Crystal  Symmetry  Case  Functional  Remark  Calculated Eg [eV]  experiment
LiBiS2  R-3m  -  HSE06  -  2.0  -
wurtzite indium mononitride  -  -  HSEsol  -  0.7  band gap = 0.7 eV (photoluminescence)
Mg15RuSi16O48  Cm  -  r²SCAN  -  2.5  -
wolframite-type MgWO4  P2/c  -  DD-r2SCANH with spin-orbit coupling  -  5.8  band gap = 4.06 eV (wolframite, monoclinic)
LaNi5P3  Cmcm  -  r²SCAN  -  0.0  -
chalcopyrite copper thiogallate  -  no spin  r²SCAN  -  1.2  CuGaS2 (chalcopyrite, I-42d): band gap = 2.38 eV (298 K)
K2Sc2Bi2S  I4/mmm  -  HSE06  -  0.0  -
CsCl-type yttrium monoantimonide  Pm-3m  -  HSE06  -  0.0  -
Cs16Hg7SnI8Br24  Cm  -  HSE06  -  2.8  -
SrY2F8  C2/m  -  HSE06  -  9.4  -
CdZn2S3  Cc  -  HSE06  -  2.9  -
MgHgZn2S4  I-42m  -  DD-RSH-CAM with spin-orbit coupling  -  3.3  -
Hf7TaC8  Fm-3m  -  r²SCAN  -  0.0  -
Au2O(SeO3)2  Pba2  -  HSE06  -  3.0  -
hexagonal Ge2Sb2Te5  P-3m1  -  HSE06+D3  -  0.0  optical gap = 0.5 eV (hexagonal)
Cs2ZnSnTe4  I-42m  start: r²SCAN  GW (G0W0 from r2SCAN)  -  2.0  -
Hf3SnO8  P2  -  HSE06  -  5.6  -
Bi12Ta3WO28  P1  -  HSE06  -  1.5  -
Mg3TeSe2  P-3m1  -  DD-r2SCANH with spin-orbit coupling  -  1.5  -
Gd7ScNb8O32  C2  -  HSE06  -  5.2  -
SrCaYBiO6  P-1  -  HSE06  -  3.8  -
AgInTeSe  I2_12_12_1  -  HSE06  -  0.9  -
magnesium fluorozirconate  Fm-3m  -  r²SCAN  -  7.6  -
LuAuO2  R-3m  -  HSE06  -  3.5  -
NaAlP2S6  Fdd2  -  HSE06  -  3.7  -
SrMg3SiN4  I4_1/a  -  HSE06  -  3.8  band gap = 3.9 eV
IrWSb4C6O6F26  P1  -  HSE06  -  2.0  -
V5SiC2  I4/mcm  -  LDA  -  0.0  -
Cs3Te2S  C2/m  -  HSE06  -  1.7  -
Al2BiP  P-4m2  -  r²SCAN  -  0.4  -
KDyTe2  R-3m  -  HSE06  4f levels left out  1.9  -
Ba8Ta7WO16N8  P4mm  -  r2SCANh  -  0.9  -